Simulation summary

Formula & Space group & Case & Method & Remark & Result & lab value \\
\hline
CaInGaTe4 & I-4 & - & DFT-PBEsol & - & lowest optical phonon frequency at Γ (imaginary shown as negative) 51.92 cm-1 & - \\
SiC & Imm2 & - & HSE03 & - & calculated band gap 1.04 eV & SiC (4H polytype, P63mc): band gap 3.26 eV \\
YScIn & P4/nmm & - & PET-OMAD-S (machine-learned potential) & - & average volume per atom 26.2 Å^3/atom & - \\
SnSi5 & Imm2 & - & PET-OMAD-S (machine-learned potential) & - & lowest optical phonon frequency at Γ (imaginary shown as negative) 80.90 cm-1; Tr(κL)/3 at 300 K 29.16 W/(m K); isotropic average of the lattice thermal conductivity tensor at 300 K in the absence of isotopic disorder 31.01 W/(m K) & - \\
ordered MgBr0.5I1.5 & Pm & - & r2SCAN+rVV10 & - & average volume per atom 32.6 Å^3/atom & - \\
Pd2HgCu3 & P4/mmm & - & DFT-r2SCAN & - & DOS near EF (about ±0.2 eV) 0.274 states/eV per atom & - \\
beta-cristobalite-type GeO2 & I-42d & uniaxial strain ε = +1.2% along [001] & DFT-HSE06 & - & average volume per atom 16.6 Å^3/atom & unstrained GeO2 (P42/mnm): volume 9.22 Å³/atom (diffraction) \\
NbRh2Hg & I4/mmm & biaxial ε∥ = +2%, (001) plane & DFT-HSE06 & - & calculated band gap 0.00 eV & - \\
Y2InSn & Amm2 & - & DFT-r2SCAN & - & calculated band gap 0.00 eV & - \\
Ni3Sb & I4/mmm & - & PET-OMat-S (machine-learned potential) & - & average volume per atom 12.9 Å^3/atom & Ni3Sb (Pmmn): volume 13.02 Å³/atom (diffraction) \\
Mn2Ge & P63/mmc & - & DFT-HSE06 & doubtful & average volume per atom 16.6 Å^3/atom & - \\
SrCaMgAsBi & Cmc21 & - & DFT (LDA) & - & average electron effective mass 0.28 m0 & - \\
W2NbRu2Cu & P4mm & - & DFT-PBEsol & - & DOS near EF (about ±0.2 eV) 0.967 states/eV per atom; direction-averaged ωp 6.395 eV; ab-plane unscreened plasma frequency 7.106 eV; ρ0λ averaged over transport directions 6.334 10⁻¹⁶ Ω m²; in-plane ρλ product 4.957 10⁻¹⁶ Ω m² & - \\
LaTlSe2 & P63/mmc & - & optB88-vdW & doubtful: it includes the strain energy of another functional's geometry & formation energy -1.56 eV/atom & - \\
LaNi4Ge & Cmmm & - & DFT-PBEsol & - & average volume per atom 14.3 Å^3/atom & - \\
CsKZrF6 & P312 & -4.5% biaxial strain in the (10-10) plane, other dimensions held & DFT-r2SCAN & - & calculated minimum direct energy gap 7.812 eV & - \\
SrIrGa3 & I4mm & - & DFT-PBEsol & without LO-TO splitting & highest Γ-point phonon frequency 223 cm-1 & - \\
AuIn2Ag2Sb & R-3m & - & LDA (VWN) & - & DOS near EF (about ±0.2 eV) 0.352 states/eV per atom & - \\
KMgSbCl6 & P312 & - & DFT-PBEsol & - & average electron effective mass 1.22 m0 & - \\
AgIn3As2Se2 & P-4m2 & - & DFT-PBEsol & without LO-TO splitting & highest Γ-point phonon frequency 219 cm-1 & - \\
KInSi & P-6m2 & - & DFT-r2SCAN & - & mean nearest-neighbor separation 2.970 Å; unit cell dimension a 4.455 Å; c 5.500 Å; average distance from the In site to its 3 nearest neighbors 2.572 Å & - \\
MgLaNO & Pmc21 & - & DFT-HSE06 & - & bulk elastic modulus 93 GPa & - \\
Sr2Ca2Mg2P2BiSb & Cm & - & DFT (LDA) & - & formation energy -1.02 eV/atom & - \\
CaSi2 & P4332 & - & DFT-PBEsol & - & polycrystalline longitudinal elastic wave velocity vl 6.158 km/s; transverse wave speed cT in a polycrystalline solid 2.905 km/s; θD from elastic constants 352.6 K & - \\